[SevenNet-l3i5 (machine-learned potential)] rhombohedral ScTi₃Ni₈ in R3m: volume = 12.7 A^3/atom
[PET-OMAD-S (machine-learned potential)] monoclinic BaZnCdGa₂ in C2: volume = 22.7 A^3/atom
[MACE-MPA-0+D3(BJ) (machine-learned potential)] orthorhombic Cs₂MgZnAg₂S₄ in C222: volume = 26.5 A^3/atom
[PBEsol] orthorhombic TiCoAl in Cmcm: volume = 13.3 A^3/atom
[PBEsol] Ru in R-3m: volume = 13.4 A^3/atom; vs experiment: Ru (P63/mmc): volume = 13.55 Å³/atom (diffraction)
[SevenNet-l3i5+D3(BJ) (machine-learned potential)] monoclinic MgZn₅STe₄Se in Pm: volume = 26.4 A^3/atom
[MS-B86bl] monoclinic Y₈CoAgAu in Cm: volume = 26.9 A^3/atom
[PET-MAD-S 1.6 (machine-learned potential)] cubic Sc₆Sn₂N in Fm3̄m: volume = 20.0 A^3/atom
[PBEsol] orthorhombic AgAuAl in Fmm2: volume = 16.1 A^3/atom
[MS-PBEl] monoclinic CaMgLa₄Se₆ in P2/m: volume = 27.1 A^3/atom
[HSE06] orthorhombic LuCuO₃ in Pnma: volume = 11.0 A^3/atom
[HSE06] IrPdNi2Si2 in P4mm: volume = 12.2 A^3/atom
[PET-OMat-S (machine-learned potential)] orthorhombic Co₅Ag₃ in Cmmm: volume = 13.5 A^3/atom
[PBEsol] cubic Sr₂ScTiO₆ in Fm3̄m: volume = 12.6 A^3/atom
[PBEsol] hexagonal Cr₃Fe₃GeAs₂ in P6̄2m: volume = 12.3 A^3/atom
[r2SCAN] orthorhombic Cd₃Se₂Te in Imm2: volume = 30.9 A^3/atom
[MACE-MPA-0+D3(BJ) (machine-learned potential)] K2SiAs2 in Ibam: volume = 28.5 A^3/atom
[r2SCAN] orthorhombic In₃AlP₂Sb₂ in Cmm2: volume = 28.7 A^3/atom
[r2SCAN+D3(BJ)] BaPt2As in Fddd: volume = 27.4 A^3/atom
[N12] trigonal Ni₆AuAg₃InSn in P3m1: volume = 15.7 A^3/atom
[PET-OMAD-S (machine-learned potential)] monoclinic Ta₃V₂C₅ in C2/m: volume = 10.2 A^3/atom
[PBEsol] rhombohedral KCuCl₂ in R3̄m: volume = 35.3 A^3/atom
[rVV10] Li2OsCl6 in R-3: volume = 20.9 A^3/atom
[PBEsol] rhombohedral CuInS₂ in R3m: volume = 20.7 A^3/atom; vs experiment: CuInS2 (I-42d): volume = 21.22 Å³/atom (diffraction)